Computed values

Crystal & Symmetry & Case & Method & Remark & Result & observed \\
\hline
CsRbFCl & P4mm & uniaxial [110] strain of +1.5%, laterally clamped & HSE06@PBE & - & computed band gap 6.17 eV & - \\
Ta3NbN4O4 & Cm & -3% biaxial strain in the (100) plane & GLLB-SC & - & computed smallest direct gap 4.020 eV & - \\
Sr$_{3}$Ni$_{2}$O$_{5}$ & Immm & - & PBE+U & - & mean density of states in a window of roughly ±0.2 eV centred on E$_{F}$ 0.223 states/eV per atom; spin polarisation near the Fermi level 7.84 %; largest atomic spin magnetic moment 1.074 μ_B & - \\
CoNiSi2Sb2 & R3m & - & MACE-MPA-0 (machine-learned potential) & - & C44 40.70 GPa & - \\
Cd$_{3}$SiS & P3m1 & - & r2SCAN meta-GGA & - & mass density 6.109 g/cm3; average nearest-neighbor distance 2.752 angstrom; cell length a 3.657 angstrom; c-axis lattice parameter 9.325 angstrom; average distance from the Cd site to its 10 nearest neighbors 3.161 angstrom & - \\
TaVO$_{5}$ & Cmmm & - & DFT (PBEsol) & - & average volume per atom 17.1 Å^3/atom & TaVO5 (Pnma): volume 16.19 Å³/atom (diffraction) \\
BaPbZr$_{2}$O$_{6}$ & Cmcm & - & DFT (PBE) & - & computed band gap 3.03 eV & - \\
FeCoPtNi & Pmmm & (001) in-plane biaxial strain of -0.75% & rVV10 & - & magnetic moment per atom 1.37 μ_B/atom & unstrained Fe0.25Co0.25Ni0.25Pt0.25 (alloy, Fm-3m): saturation moment per atom 1.456 μB (50 K, isothermal magnetization curve) \\
PtNiCuAl$_{3}$ & P3m1 & - & DFT (PBEsol) & - & average volume per atom 13.0 Å^3/atom & - \\
In$_{6}$PAs$_{5}$ & P3m1 & - & DFT (PBE) & - & average volume per atom 29.3 Å^3/atom & - \\
ordered Hf$_{0.5}$Ti$_{0.5}$O$_{2}$ & P2$_{1}$/m & under uniaxial strain of +1.2% in the [010] direction & DFT (PBEsol) & - & cell length a 5.604 angstrom; b-axis lattice constant 3.379 angstrom; c-axis lattice parameter 7.159 angstrom; mass density 7.585 g/cm3; average nearest-neighbor distance 1.966 angstrom; min. Hf–1NN distance 2.029 angstrom & unstrained Hf0.5Ti0.5O2 (Pbcn): density 7.21 g/cm³ \\
Ti2Te3 & P-31c & +1.6% uniaxial strain along [0001] & r2SCAN meta-GGA & - & average volume per atom 25.5 Å^3/atom & - \\
TiWAl$_{6}$ & C2/m & under uniaxial strain of +1.5% in the [010] direction & r2SCAN meta-GGA & - & longest center-to-vertex distance in the Ti coordination polyhedron 2.834 angstrom; strain averaged over the two transverse directions -0.377 % & - \\
HfSi$_{2}$C$_{3}$ & P3m1 & - & DFT-LDA & - & electron band mass 0.69 m₀ & - \\
phi-AgIn$_{2}$ & I4/mcm & (100) in-plane biaxial strain of +2.4% & DFT (PBE) & - & average volume per atom 24.3 Å^3/atom & unstrained AgIn2 (I4/mcm): volume 22.17 Å³/atom (diffraction) \\
SiO2 & P6222 & +1.5% biaxial strain in the (11-20) plane & DFT (PBE) & - & computed band gap 5.33 eV & unstrained SiO2 (quartz, P3121): band gap 9.0 eV (approximate) \\
GeSiN$_{2}$O & P2$_{1}$ & under uniaxial strain of +2% in the [010] direction & HSE06@PBE & - & computed smallest direct gap 5.148 eV & - \\
Co$_{6}$PdGaN$_{2}$ & P4/mmm & - & MACE-MPA-0 (machine-learned potential) & - & C44 61.25 GPa & - \\
CuNbO$_{3}$ & R-3c & (0001) in-plane biaxial strain of +1% & DFT (PBE) & - & computed smallest direct gap 0.369 eV & unstrained CuNbO3 (C2/m): smallest direct gap 2.09 eV (powder, diffuse reflectance) \\
Co$_{2}$CuAl & P4/mmm & - & DFT (PBE) & doubtful & average v$_{F}$ 1.943 10⁵ m/s & - \\
Na2MnSiO4 & Pmn21 & - & PBE+U & - & largest atomic spin magnetic moment 4.590 μ_B & - \\
W$_{2}$Mo$_{2}$S$_{3}$Te$_{5}$ & Pm & under uniaxial strain of -1.5% in the [100] direction & optB88-vdW & - & electron band mass 0.74 m₀ & - \\
trigonal Ga₄TeSeS₂ & P3m1, no. 156 & ε_biax = +1.6% in the (0001) plane & vdW-DF2 & doubtful: the gap is so narrow that the bands may be inverted & electron band mass 0.08 m₀ & - \\
elpasolite Cs2KInF6 & Fm-3m & +1.5% shear strain between [110] and [001] & DFT-LDA & - & electron band mass 0.67 m₀ & - \\